Computed values

Calculations on MgCN2 (No. 166) with HSE12 yield a calculated VBM–CBM gap of 5.4 eV. Calculations on K2FCl (R-3m) with LDA yield a calculated VBM–CBM gap of 4.9 eV. With HSE06, we obtain for MoRh (No. 11) (at the lattice parameters of TaRh) a calculated VBM–CBM gap of 0.0 eV. As measured, unstrained MoRh (phase not stated) has a band gap of 0 eV (a metal, no gap). Calculations on RbAgTiF6 (No. 149) with r2SCAN+D3(BJ)-ATM yield a calculated VBM–CBM gap of 3.0 eV. Calculations on zinc-blende SiGe (F-43m) with HSE06 yield a calculated VBM–CBM gap of 1.2 eV. In experiments on Si0.5Ge0.5 (alloy, amorphous), the optical gap is 1.45 eV (film, hydrogenated a-Si,Ge:H, about 50 at.% Ge, glow discharge, Tauc plot). With ωB97X, we obtain for Cs2La2ZnCdSe6 (No. 38) a calculated VBM–CBM gap of 7.6 eV. Calculations on Ba2YZrO6 (No. 12) (ε_biax = -2.4% in the (001) plane) with HSE06 yield a calculated VBM–CBM gap of 0.0 eV. Calculations on Pb3Sn2S4Se (No. 160) (ε_biax = +1.6% in the (0001) plane) with HSE06 yield a calculated VBM–CBM gap of 0.2 eV. With PBEsol+DMFT, we obtain for CaMo2O4 (I41/amd) (+1.2% uniaxial strain along [100]) a calculated VBM–CBM gap of 0.0 eV. Calculations on epsilon-Ti2N (biaxially strained by -3% in the (110) plane, cell otherwise fixed) with HSE06 yield a calculated VBM–CBM gap of 0.0 eV. With r2SCAN, we obtain for TiNiSi4 (No. 166) (uniaxial strain ∥ [11-20]: -0.75%) a calculated VBM–CBM gap of 0.0 eV. With HSE06, we obtain for PbLa2SnO6 (No. 146) a calculated VBM–CBM gap of 3.8 eV. Calculations on ScAu2Sn (P4/mmm) with AM05 yield a calculated VBM–CBM gap of 0.0 eV. Calculations on ordered GaP0.8As0.2 (No. 119) (at the lattice parameters of Al5P4As) with HSE06 yield a calculated VBM–CBM gap of 2.2 eV. Experiment gives unstrained GaP0.8As0.2 (alloy, F-43m) a band gap of 2.2 eV (300 K). With HSE06, we obtain for BaSrRu4P4 (No. 65) a calculated VBM–CBM gap of 0.0 eV. Calculations on Ca2Al2O5 (No. 46) with HSEsol yield a calculated VBM–CBM gap of 5.2 eV. Calculations on ordered AgSi0.5Sn0.5 (No. 123) with LDA yield a calculated VBM–CBM gap of 0.0 eV. With PBE0-1/3, we obtain for ordered Hg0.75Zn0.25Te (No. 6) (uniaxial strain ∥ [100]: -2.4%) a calculated VBM–CBM gap of 1.6 eV. Calculations on TiZrGe (No. 129) (at the lattice parameters of TiVGe) with LDA yield a calculated VBM–CBM gap of 0.0 eV. With SCAN0, we obtain for TiAs2O6F2 (P-3) a calculated VBM–CBM gap of 5.8 eV. Calculations on ZnGePAs (No. 9) with r2SCAN yield a calculated VBM–CBM gap of 1.2 eV. With CAM-B3LYP, we obtain for Ag2ScBO4 (No. 82) a calculated VBM–CBM gap of 5.6 eV. With HSE06, we obtain for ZnTiGa2 (No. 123) a calculated VBM–CBM gap of 0.0 eV. Calculations on LiGaSe2 (I-42d) with RS-DDH yield a calculated VBM–CBM gap of 3.5 eV. In experiments on LiGaSe2 (I-42d), the band gap is 3.4 eV (powder, optical band gap). With LDA (VWN), we obtain for Pb3SrO4 (Cmmm) a calculated VBM–CBM gap of 0.0 eV. Calculations on Nd3SnN (No. 221) with HISS yield a calculated VBM–CBM gap of 0.0 eV. Calculations on Cd2Hg2SSeTe2 (No. 38) with HSE06 yield a calculated VBM–CBM gap of 0.5 eV. With r2SCAN, we obtain for NaYSeTe (No. 24) (ε_biax = -1.6% in the (001) plane) a calculated VBM–CBM gap of 2.8 eV. With RS-DDH, we obtain for ordered Sc0.5Al0.5N (No. 156) a calculated VBM–CBM gap of 4.5 eV. Calculations on TaRu5Si4 (No. 123) (P = 4 GPa) with WC yield a calculated VBM–CBM gap of 0.0 eV. With r2SCANh, we obtain for CdTe (sheared by +1.12% between the [001] and [110] axes) a calculated VBM–CBM gap of 1.6 eV. Experimentally, unstrained CdTe (zincblende, F-43m) has a band gap of 1.43 eV (298 K). With HSE06, we obtain for LiBeAs (No. 194) a calculated VBM–CBM gap of 0.0 eV.